DFT results

Task: estimate the r²SCAN result for DyPaN2 (R-3m).
Answer: energy of formation -1.86 eV/atom

Q: What does r²SCAN give for KLu2Zn3Ge3 (No. 187)?
A: The energy of formation is -0.48 eV/atom.

Q: What does r2SCAN+rVV10 give for Zn2SeCl2 (No. 5)?
A: The energy of formation is -1.17 eV/atom.

Task: estimate the PBEsol result for YPt2In (No. 194).
Answer: energy of formation -0.96 eV/atom

Task: estimate the r2SCAN+rVV10 result for Hf3Cl10 (No. 8).
Answer: energy of formation -1.97 eV/atom

Task: estimate the PBE result for K2GeI4 (No. 32).
Answer: energy of formation -0.99 eV/atom

Q: What does r2SCAN+rVV10 give for ordered Mg2.5Zn1.5Ta2O9 (No. 143)?
A: The energy of formation is -2.85 eV/atom.

Task: estimate the r²SCAN result for LaBiMoO6 (No. 54).
Answer: energy of formation -2.45 eV/atom

Q: What does r²SCAN give for Pt4Ag5 (No. 139)?
A: The energy of formation is 0.02 eV/atom.

Q: What does r²SCAN give for Ca3Zn2 (P4/mbm)?
A: The energy of formation is -0.20 eV/atom.

Q: What does r2SCAN+rVV10 give for In5S2Cl (I4/mcm)?
A: The energy of formation is -0.43 eV/atom.

Q: What does PBEsol give for SrPd2Be2 (No. 139)?
A: The energy of formation is -0.37 eV/atom.

Task: estimate the r2SCAN+rVV10 result for CdSb8As (No. 156) (non-spin-polarized).
Answer: energy of formation 0.04 eV/atom

Q: What does HSE06 give for Mg3ZnO4 (Cmmm)?
A: The energy of formation is -2.46 eV/atom.

Task: estimate the r2SCAN+D4 result for Ga2GeSe4 (No. 166).
Answer: energy of formation -0.49 eV/atom

Q: What does r2SCAN+D4 give for ZrTe5 (Cmcm)?
A: The energy of formation is -0.58 eV/atom.

Task: estimate the r²SCAN result for BaMg2P2 (No. 164).
Answer: energy of formation -1.13 eV/atom

Task: estimate the r2SCAN+U+rVV10 result for CsMnBr4 (No. 127).
Answer: energy of formation -1.22 eV/atom

Task: estimate the r²SCAN result for B2 IrAl (No. 221).
Answer: energy of formation -1.04 eV/atom
When it is measured, the formation enthalpy is -185.5 kJ/mol (powder, direct synthesis calorimetry).

Task: estimate the r2SCAN+rVV10 result for ThReN3 (No. 167).
Answer: energy of formation -1.09 eV/atom

Task: estimate the r2SCAN+rVV10 result for BaTeO3 (No. 11).
Answer: energy of formation -2.15 eV/atom

Task: estimate the r²SCAN result for LaFe3CoP12 (No. 148).
Answer: energy of formation -0.62 eV/atom

Q: What does PBEsol give for Pd3ZnPbS2 (R-3m)?
A: The energy of formation is -0.38 eV/atom.

Task: estimate the r²SCAN result for LaIr3Si2 (No. 191).
Answer: energy of formation -1.01 eV/atom